Simulation summary

Crystal & Space group & Case & Theory & Remark & Result & measured \\
\hline
Ga2Al3P3As2 & R3m & - & PBE & - & a 3.958 Å; c 48.48 Å; density ρ 3.507 g cm⁻³; mean nearest-neighbour distance 2.407 Å; smallest first-neighbour distance of arsenic 2.443 Å; maximum distance from As to its first-shell neighbors 2.485 Å & - \\
2H-gallium(III) antimonide & - & - & PET-MAD-S 1.6+D3(BJ) (machine-learned potential) & - & c$_{44}$ 26.42 GPa; ν$_{VRH}$ 0.246; empirical-model Hv 4.772 GPa; isotropic aggregate V$_{P}$ 4.096 km/s; speed of sound (shear waves, polycrystal) 2.377 km/s; Θ$_{D}$ (elastic) 257.3 K & GaSb (F-43m): Poisson's ratio = 0.248 (isotropic average of measured elastic constants), microindentation hardness = 4.48 GPa, longitudinal speed of sound = 4.26 km/s (298 K), transverse speed of sound = 2.52 km/s, Debye temperature = 266 K \\
ordered GaTe$_{0.5}$Se$_{0.5}$ & P-6m2 & external pressure of 2 GPa & PBE+D3(BJ) & - & lowest zone-centre optic mode frequency (negative when imaginary) 28.30 cm⁻¹ & - \\
ordered Mg$_{0.5}$Zn$_{0.5}$O & P3m1 & +0.8% [0001] uniaxial strain & GW (G0W0 from PBE) & - & calculated bandgap energy 3.39 eV & Mg0.5Zn0.5O (alloy): band gap = 4.5 eV (film, metastable solid solution) \\
Ca3VSe4 & Pm-3m & - & PBEsol & - & effective mass of electrons 0.89 m_e & - \\
rock salt chromium(III) nitride & - & - & PBEsol & not the ground state & density ρ 6.618 g cm⁻³; mean nearest-neighbour distance 2.023 Å; a 4.046 Å; mean bond length between the Cr site and its 6 nearest neighbours 2.023 Å & density = 6.1 g/cm³ (B1, X-ray density), a = 4.14 Å (X-ray diffraction) \\
BiSbTe$_{3}$ & R3m & +1.5% [1-100] uniaxial strain & PBE & doubtful: it includes the strain energy of another functional's geometry & strain energy -1.200 meV/atom & - \\
HgTe$_{6}$Zn$_{5}$ & P3m1 & - & LDA & - & density ρ 6.455 g cm⁻³; mean nearest-neighbour distance 2.600 Å; a 4.276 Å; c 21.01 Å; mean bond length between the Zn site and its 4 nearest neighbours 2.601 Å & - \\